Calculated properties

1. Hf1 Zr1 (Cmmm), at p = 3 GPa: RPBE calculated bandgap 0.00 eV
2. S2 Se3 Zn5 (I-4m2): DFT-HSE06 calculated bandgap 2.58 eV [expt.: ZnS0.4Se0.6 (alloy, F-43m): band gap 2.83 eV (film, optical transmittance)]
3. S1 Se2 Sn2 Te1, 2D form, +1.5% equibiaxial in-plane strain: DFT-r2SCAN calculated bandgap 0.00 eV
4. Ba1 Hf2 O6 Sr1 (Fm-3m): SCAN calculated bandgap 4.10 eV
5. Sc2InAlN4 (Pmmm), +1.5% biaxial strain in the (001) plane: GW (G0W0@PBE) calculated bandgap 1.56 eV
6. Hg1 Pb5 S6 (P-6m2): HSE06@PBE calculated bandgap 0.63 eV
7. Mg1 O2 Zn1 (P-4m2), at p = 12 GPa: DFT-PBE calculated bandgap 2.26 eV [expt.: Mg0.5Zn0.5O (alloy): band gap 4.5 eV (film, metastable solid solution)]
8. Cl1 F2 Na1 (R-3m): DFT-r2SCAN calculated bandgap 3.36 eV